Mo5W3N8 (Pmm2), Pmm2 site ordering, fraction of unlike pairs = 56% by PET-OMat-S (machine-learned potential) -> bulk modulus 367 GPa
Zr2CSn MAX phase by SevenNet-0 (machine-learned potential) -> bulk modulus 124 GPa
NbHf2ZrN4 (Cmmm) by PET-MAD-S 1.6 (machine-learned potential) -> bulk modulus 229 GPa
LiCdPtSn (F-43m) by r2SCAN -> bulk modulus 97 GPa
Au3Be4Cd (R3) by MACE-MPA-0 (machine-learned potential) -> bulk modulus 147 GPa
HgPbTe2 (R-3m) by PBE -> bulk modulus 40 GPa
KSr2AsI2 (P-6m2) by PBEsol -> bulk modulus 24 GPa
MnCo6O8 (Fm-3m) by PET-OMat-S (machine-learned potential) (remark: not the ground state) -> bulk modulus 145 GPa
YBr3 (Pm-3m) by r2SCAN -> bulk modulus 32 GPa
Hg2Ti3Zr3 (R32) by PET-OMat-S (machine-learned potential) -> bulk modulus 109 GPa
AlGa2P2N (P3m1) by PBE -> bulk modulus 96 GPa
AlN by LDA -> bulk modulus 206 GPa [observed: bulk modulus 205 GPa]
In3Ga2P4As (R3m) by GFN1-xTB (tight binding) -> bulk modulus 68 GPa
Sn5Ge5Si6 (Cm) by PET-OMat-S (machine-learned potential) -> bulk modulus 54 GPa
ZnMgTe2 (R3m) by PBEsol -> bulk modulus 42 GPa
MgK6Te4 (P6_3mc) by PET-MAD-S 1.6 (machine-learned potential) -> bulk modulus 16 GPa
diamond-cubic Ge (Fd-3m) by PBE -> bulk modulus 60 GPa [observed: bulk modulus 77.2 GPa (diamond, 298 K)]
zinc-blende CdO by PBEsol -> bulk modulus 105 GPa [observed: CdO (Fm-3m): bulk modulus 147 GPa (powder, high-pressure X-ray diffraction)]
rock-salt CdS (Fm-3m) by MACE-MPA-0+D3(BJ) (machine-learned potential) -> bulk modulus 82 GPa [observed: CdS (P63mc): bulk modulus 62 GPa]
Co3Ag (Pm-3m), with the lattice vectors of RhCo3 by PBE -> bulk modulus 216 GPa
Cd4ZnO5 (I4/mmm) by MACE-MPA-0 (machine-learned potential) -> bulk modulus 126 GPa
Al2AsSb (P3m1) by PET-OMat-S (machine-learned potential) -> bulk modulus 57 GPa
face-centered cubic Ru by PBE -> bulk modulus 309 GPa [observed: Ru (P63/mmc): bulk modulus 320.8 GPa (298 K, isothermal)]
PbSnSe2 (P4/mmm) by PW91 -> bulk modulus 50 GPa